Calculated properties

[r2SCAN+rVV10] Zn3O(SO4)2 (C2/c): formation energy = -1.60 eV/atom [expt.: Zn3O(SO4)2 (phase not stated): formation enthalpy = -2320.4 kJ/mol (298 K)]
[r2SCAN] AuZn₅ (No. 189): formation energy = -0.12 eV/atom
[r2SCAN+rVV10] LiGaS₂ (No. 122): formation energy = -1.19 eV/atom
[r2SCAN] VMo₃ (No. 225): formation energy = -0.10 eV/atom
[r2SCAN+rVV10] Y₅CuTe₄ (No. 87): formation energy = -1.30 eV/atom
[r2SCAN] PtSn7W8O32 (C2): formation energy = -1.95 eV/atom
[r2SCAN] Ho2RhGe2 (C2/m): formation energy = -1.04 eV/atom
[r2SCAN+rVV10] BiO(NO₃) (No. 39): formation energy = -0.77 eV/atom
[r2SCAN] La₂WN₃ (No. 71): formation energy = -1.30 eV/atom
[r2SCAN] FeGe₂ (No. 140): formation energy = 0.10 eV/atom
[rev-vdW-DF2] HgGa₂Te₂ (No. 166): formation energy = -0.23 eV/atom
[r2SCAN] Al₃₆CP₃₆ (No. 156), no spin: formation energy = -0.39 eV/atom
[r2SCAN] KNbS₂ (No. 194): formation energy = -1.39 eV/atom
[HSE06] Bi₂GaO₅ (No. 9): formation energy = -1.26 eV/atom
[r2SCAN] B2 HfPd: formation energy = -0.60 eV/atom [expt.: HfPd (Cmcm): formation enthalpy = -134.8 kJ/mol, or -0.6986 eV/atom (high-temperature mixing calorimetry at 1400 K)]
[r2SCANh] luzonite-type In₀.₇₅Ga₀.₂₅As (No. 215): formation energy = -0.42 eV/atom